Calculated properties

C10H8N2O2Se (P-1, no. 2) by rVV10 -> density 1.865 g/cc, average nearest-neighbor distance 1.213 angstrom, unit-cell edge length a 4.539 angstrom, cell length b 6.918 angstrom, c-axis length 15.47 angstrom, avg. 1NN shell distance (Se site) 1.701 angstrom
AgIn6Sn (P4/mmm, no. 123) by r2SCAN -> density 7.624 g/cc, average nearest-neighbor distance 3.196 angstrom, unit-cell edge length a 4.520 angstrom, c-axis length 9.758 angstrom, ⟨d⟩ from the Sn site to its 12 NNs 3.364 angstrom
La2Co2Sn (R-3m, no. 166) by r2SCAN -> density 5.902 g/cc, average nearest-neighbor distance 2.648 angstrom, unit-cell edge length a 4.341 angstrom, c-axis length 26.61 angstrom, ⟨d⟩ from the Sn site to its 6 NNs 2.577 angstrom
CaInSeS (R3m, no. 160) by r2SCAN -> density 4.464 g/cc, average nearest-neighbor distance 2.880 angstrom, unit-cell edge length a 4.076 angstrom, c-axis length 20.63 angstrom, ⟨d⟩ from the In site to its 6 NNs 2.929 angstrom
Ba3Mo2O9 (R-3m) by HSE06 -> density 6.308 g/cc, average nearest-neighbor distance 2.081 angstrom, unit-cell edge length a 5.725 angstrom, c-axis length 20.80 angstrom, ⟨d⟩ from the Mo site to its 3 NNs 1.788 angstrom
Co2NiIn3 (P4/mmm) by PBEsol -> density 9.804 g/cc, average nearest-neighbor distance 2.669 angstrom, unit-cell edge length a 3.100 angstrom, c-axis length 9.181 angstrom, ⟨d⟩ from the In site to its 8 NNs 2.673 angstrom
TaNi3AlGa (Pmm2, no. 25) by r2SCAN -> density 10.02 g/cc, average nearest-neighbor distance 2.493 angstrom
LaIr2Sn2 (I4/mmm, no. 139) by r2SCAN -> density 11.44 g/cc, average nearest-neighbor distance 2.776 angstrom, unit-cell edge length a 4.412 angstrom, c-axis length 11.35 angstrom, ⟨d⟩ from the Sn site to its 5 NNs 2.665 angstrom
Ta (Pm-3n, no. 223) by PBEsol -> density 16.63 g/cc, average nearest-neighbor distance 2.702 angstrom, unit-cell edge length a 5.248 angstrom, avg. 1NN shell distance (Ta site) 3.024 angstrom [measured: a = 5.281 Å (A15 (beta-W type), 85 K, powder X-ray diffraction); Ta (Im-3m): density = 16.67 g/cm³ (polycrystal, machined from rod)]
Sr2CoAuIn4 (Amm2) by r2SCAN -> density 7.454 g/cc, average nearest-neighbor distance 2.819 angstrom, cell length b 4.427 angstrom, ⟨d⟩ from the Co site to its 9 NNs 2.906 angstrom
Sr3Mg2Ag2As4 (P-3m1) by HSE06 -> density 4.966 g/cc, average nearest-neighbor distance 2.817 angstrom, unit-cell edge length a 4.495 angstrom, c-axis length 15.80 angstrom, ⟨d⟩ from the Ag site to its 3 NNs 2.595 angstrom
ZrHf2Al4 (I4/mmm, no. 139) by r2SCAN -> density 6.982 g/cc, average nearest-neighbor distance 2.742 angstrom, unit-cell edge length a 6.806 angstrom, c-axis length 5.711 angstrom, ⟨d⟩ from the Hf site to its 10 NNs 2.851 angstrom